First-principles data

At the Stillinger-Weber (force field) level, monoclinic Cd₄SeSTe₂ (space group #6) (+2.4% biaxial strain parallel to (001)) shows a V/N of 30.8 Å³/atom. According to GFN1-xTB (tight binding), monoclinic NbW₃S₃Se₅ (space group #6) (+3.6% biaxial strain parallel to (001)) has a V/N of 18.9 Å³/atom. At the PBE level, orthorhombic WTiO₄ (space group #65) shows a V/N of 11.0 Å³/atom. At the r²SCAN level, GeSi2 (space group P-3m1) shows a V/N of 20.9 Å³/atom. Measurements on Nb (Im-3m) find a volume of 18.56 Å³/atom (diffraction). According to BLYP, Nb (space group Im-3m) has a V/N of 18.9 Å³/atom. According to PET-OMat-S (machine-learned potential), tetragonal Ti₃Ru₅RhAl₃ (space group #99) has a V/N of 14.1 Å³/atom. As measured, Cs2SrV4O12 (P4/mmm) at ambient pressure has a volume of 18.41 Å³/atom (diffraction). At the MACE-MPA-0 (machine-learned potential) level, tetragonal Cs₂SrV₄O₁₂ (space group #123) (under an applied pressure of 1.5 GPa) shows a V/N of 19.1 Å³/atom. According to PBEsol+D3(BJ), tetragonal SrAgSF (space group #129) (ε_[001] = -3.6%, uniaxial) has a V/N of 17.2 Å³/atom. At the PBEsol level, cubic ordered Sn₀.₁₂₅Si₀.₃₇₅Ge₀.₅ (space group #215) shows a V/N of 23.0 Å³/atom. At the r²SCAN level, monoclinic Zr₂Cr₂WRe (space group #12) shows a V/N of 16.5 Å³/atom. Experimentally, GeTe (Fm-3m) at ambient pressure has a volume of 27.27 Å³/atom (diffraction). According to PBE+SOC, cubic germanium monotelluride (under an applied pressure of 2 GPa) has a V/N of 26.3 Å³/atom. According to r²SCAN, Ru2Nb3N5 (space group R-3m) (at 12 GPa) has a V/N of 10.0 Å³/atom. According to MACE-MPA-0 (machine-learned potential), monoclinic Ta₅NbN₃ (space group #8) has a V/N of 13.6 Å³/atom. According to PBE+D3(BJ), monoclinic ZrTiS₂Se₂ (space group #6) (+1.2% biaxial strain parallel to (100)) has a V/N of 21.5 Å³/atom. Experiment gives Cu2Sb (P4/nmm) a volume of 16.28 Å³/atom (diffraction). At the vdW-DF2 level, cuprostibite (dicopper antimonide) shows a V/N of 18.8 Å³/atom. At the SevenNet-0 (machine-learned potential) level, tetragonal VTiCN (space group #123) shows a V/N of 9.6 Å³/atom. At the r²SCAN level, trigonal Cd₃S₂Se (space group #164) shows a V/N of 21.2 Å³/atom. According to PBE, tetragonal ZrNbN₂ (space group #123) (+1% biaxial strain parallel to (001)) has a V/N of 11.6 Å³/atom. According to LDA, rhombohedral InAlMgO₄ (space group #160) has a V/N of 11.0 Å³/atom. According to PBEsol, monoclinic AgCu₄ (space group #12) has a V/N of 12.5 Å³/atom. At the LDA level, Hf3ZrS5Se3 (space group Pm) (+1.5% uniaxial strain along [100]) shows a V/N of 21.7 Å³/atom. At the PBEsol level, D022 Ni₃Cr (remark: not the ground state) shows a V/N of 10.5 Å³/atom. At the PBEsol level, orthorhombic ordered Sb₂S₁.₅Te₁.₅ (space group #71) (under an applied pressure of 2 GPa) shows a V/N of 26.1 Å³/atom. In experiments on CuO (C2/c) at ambient pressure, the volume is 10.11 Å³/atom (diffraction). According to PET-MAD-S 1.6 (machine-learned potential), rock-salt copper(II) oxide (under an applied pressure of 8 GPa) has a V/N of 8.8 Å³/atom.